Computed values

Calculations on AcIr3B2 (actinium iridium boride) [Cmcm, No. 63] with DFT (r2SCAN) yield an E_form of -0.54 eV atom⁻¹. With DFT (r2SCAN), we obtain for Chevrel-phase LaMo6Se8 an E_form of -0.89 eV atom⁻¹. With r2SCAN+rVV10, we obtain for KZn3AlS5 (potassium zinc aluminum sulfide) [Pmn21, No. 31] (NM calculation) an E_form of -1.13 eV atom⁻¹. Calculations on the Sr-Lu-Ir compound SrLu11Ir12 [P4/mmm, No. 123] with DFT (r2SCAN) yield an E_form of -0.92 eV atom⁻¹. With DFT (r2SCAN), we obtain for the Ba-La-Cu compound Ba2La5Cu12 [P6/mmm, No. 191] an E_form of -0.16 eV atom⁻¹. Calculations on L12 Pt3In [Pm-3m] with DFT (r2SCAN) yield an E_form of -0.43 eV atom⁻¹. Calculations on Ti4As5 [P-3m1] with DFT (r2SCAN) yield an E_form of -0.89 eV atom⁻¹. With DFT (r2SCAN), we obtain for the Sm-Cd-Sn compound SmCdSn [I4/mmm, No. 139] an E_form of -0.65 eV atom⁻¹. With DFT (r2SCAN), we obtain for CaAl2O4 [Cmcm] an E_form of -3.24 eV atom⁻¹. Experimentally, CaAl2O4 (P21/c) has a formation enthalpy of -2320 kJ/mol (298 K, thermochemical tables). With r2SCAN+rVV10, we obtain for Cs2TiO3 [Cmcm] an E_form of -2.65 eV atom⁻¹. Calculations on cubic zinc telluride with hybrid DFT (HSE06) yield an E_form of -0.62 eV atom⁻¹. In experiments on it, the formation enthalpy is -119.3 kJ/mol, or -0.6182 eV/atom (298 K). Calculations on the Sc-Co compound Sc2Co [I4/mcm, No. 140] with DFT (PBE) yield an E_form of -0.26 eV atom⁻¹. Measurements on it find a formation enthalpy of -80.09 kJ/mol, or -0.2767 eV/atom (powder, direct synthesis calorimetry).